DFT results

NbMo (Fd3̄m), keeping the TaNb lattice by LAK -> density of states within about 0.2 eV of the Fermi level 0.887 states/eV per atom
fluorite-type NiSi₂ by DFT (PBEsol) -> density of states within about 0.2 eV of the Fermi level 0.299 states/eV per atom, mean Fermi velocity 6.629 10⁵ m/s
Sn₂Hg₃Se₂Te₃ (R3m) by r2SCAN meta-GGA -> density of states within about 0.2 eV of the Fermi level 0.276 states/eV per atom
B19 TiAu (Pmma), -3% biaxial strain in the (100) plane, other dimensions held by DFT-LDA -> density of states within about 0.2 eV of the Fermi level 1.176 states/eV per atom, mean Fermi velocity 2.717 10⁵ m/s, largest spin moment on one atom 0.000 μB; vs experiment: TiAu (Pmma): ordered moment = 0.15 μB (for Ti, at 2 K, by neutron diffraction, on a polycrystal)
Mn2CoGe (F-43m), -2% biaxial strain in the (001) plane by rSCAN (remark: doubtful: the run may have ended in a false, metastable or unconverged electronic or spin state) -> density of states within about 0.2 eV of the Fermi level 0.495 states/eV per atom, mean Fermi velocity 4.064 10⁵ m/s, spin polarisation near the Fermi level -24.06 %, largest spin moment on one atom 3.749 μB
ZrNi4Ag (F-43m), +2.4% biaxial strain in the (001) plane by DFT-LDA -> density of states within about 0.2 eV of the Fermi level 0.717 states/eV per atom, energy relative to the unstrained cell 15.70 meV/atom, mean in-plane stress, positive in tension 8.180 GPa
TaSi₃C₄ (P3m1) by HSE06 hybrid DFT -> density of states within about 0.2 eV of the Fermi level 0.251 states/eV per atom
MoCu6Al (P4/mmm), on the lattice of MoNi6Al by r2SCAN meta-GGA -> density of states within about 0.2 eV of the Fermi level 0.617 states/eV per atom
CsCl-type AlPd, +2.25% [110]/[001] shear strain by HSEsol -> density of states within about 0.2 eV of the Fermi level 0.254 states/eV per atom, mean Fermi velocity 12.74 10⁵ m/s, energy relative to the unstrained cell 1.864 meV/atom, shear stress 1.774 GPa
PtRhFeV (Pmmm) by r²SCAN+rVV10 (remark: doubtful) -> density of states within about 0.2 eV of the Fermi level 0.500 states/eV per atom, mean Fermi velocity 3.952 10⁵ m/s, spin polarisation near the Fermi level -75.43 %, largest spin moment on one atom 3.144 μB
WV₄Hf (F4̄3m) by DFT-LDA -> density of states within about 0.2 eV of the Fermi level 1.561 states/eV per atom
ordered Hf₀.₅Ti₁.₅Al (P3̄m1) by DFT-LDA -> density of states within about 0.2 eV of the Fermi level 1.044 states/eV per atom
Ni₄RhTa (F4̄3m), +1.5% isotropic strain within the (001) plane by DFT (PBEsol) -> density of states within about 0.2 eV of the Fermi level 1.150 states/eV per atom, energy relative to the unstrained cell 7.231 meV/atom, mean in-plane stress, positive in tension 6.281 GPa
Al₃NiPtCu (P4mm) by DFT (PBEsol) -> density of states within about 0.2 eV of the Fermi level 0.295 states/eV per atom, shear modulus (Hill average) 52.19 GPa, Young's modulus (Hill average) 141.6 GPa, elastic constant C11 181.6 GPa, elastic constant C12 152.8 GPa, elastic constant C13 151.8 GPa
VNb₃Si₂C₂ (P3m1), keeping the Nb₃VGa₂C₂ lattice by MS-B86bl -> density of states within about 0.2 eV of the Fermi level 0.561 states/eV per atom
TiHfCSb (P6₃mc) by BEEF-vdW -> density of states within about 0.2 eV of the Fermi level 0.598 states/eV per atom
MoAs₂ (C2/m), C2 starting geometry by HSE06 hybrid DFT -> density of states within about 0.2 eV of the Fermi level 0.207 states/eV per atom
Ag2In2SnSb (P-4m2) by rVV10 -> density of states within about 0.2 eV of the Fermi level 0.419 states/eV per atom
Nb₃Ge₅As (C2) by r²SCAN+SOC -> density of states within about 0.2 eV of the Fermi level 0.319 states/eV per atom
B19 MoRh (Pmma), +2.4% uniaxial strain along [010], other dimensions held by DFT (PBEsol) -> density of states within about 0.2 eV of the Fermi level 0.796 states/eV per atom, mean Fermi velocity 4.950 10⁵ m/s, uniaxial stress, positive in tension 11.93 GPa
Mo₆Ta (R3̄m), -1% isotropic strain within the (0001) plane by r²SCAN+SOC -> density of states within about 0.2 eV of the Fermi level 0.461 states/eV per atom, energy relative to the unstrained cell 4.024 meV/atom, mean in-plane stress, positive in tension -4.085 GPa
CrB-type TaB, +1.6% isotropic strain within the (001) plane by HSE06 hybrid DFT -> density of states within about 0.2 eV of the Fermi level 0.195 states/eV per atom, mean Fermi velocity 7.083 10⁵ m/s, energy relative to the unstrained cell 10.86 meV/atom, mean in-plane stress, positive in tension 9.447 GPa
Al₃PtMg₃Si₂ (P6̄2m) by DFT (PBEsol) -> density of states within about 0.2 eV of the Fermi level 0.216 states/eV per atom, shear modulus (Hill average) 49.20 GPa, Young's modulus (Hill average) 125.2 GPa, elastic constant C11 158.5 GPa, elastic constant C12 50.22 GPa, elastic constant C13 65.03 GPa
Al₂RhRu (Fm3̄m), keeping the RuNiAl₂ lattice by DFT (PBEsol) -> density of states within about 0.2 eV of the Fermi level 0.278 states/eV per atom, mean Fermi velocity 8.297 10⁵ m/s, Drude plasma energy (mean over directions) 6.569 eV, resistivity times mean free path, ρλ (mean over directions) 10.48 10⁻¹⁶ Ω m²
InAuPd₄ (C2/m), at a pressure of 3 GPa by HSE06 hybrid DFT -> density of states within about 0.2 eV of the Fermi level 0.289 states/eV per atom
AuMg₂Ba (R3m) by WC -> density of states within about 0.2 eV of the Fermi level 0.630 states/eV per atom, mean Fermi velocity 5.027 10⁵ m/s
gamma-Nb₄N₃ (I4/mmm) by HISS -> density of states within about 0.2 eV of the Fermi level 0.246 states/eV per atom
1T-NbTe₂, ε_[11̄00] = -0.5%, uniaxial by SCAN -> density of states within about 0.2 eV of the Fermi level 0.632 states/eV per atom, mean Fermi velocity 4.581 10⁵ m/s
rock-salt ThN (Fm3̄m) by TPSS -> density of states within about 0.2 eV of the Fermi level 0.476 states/eV per atom, mean Fermi velocity 7.286 10⁵ m/s
AlHgIrTi (F4̄3m) by SCAN -> density of states within about 0.2 eV of the Fermi level 0.469 states/eV per atom, mean Fermi velocity 2.737 10⁵ m/s
ZrSc₃ (Pmm2) by HISS+SOC -> density of states within about 0.2 eV of the Fermi level 1.203 states/eV per atom, mean Fermi velocity 2.618 10⁵ m/s
Al2Rh (Pmmm) by BEEF-vdW -> density of states within about 0.2 eV of the Fermi level 0.311 states/eV per atom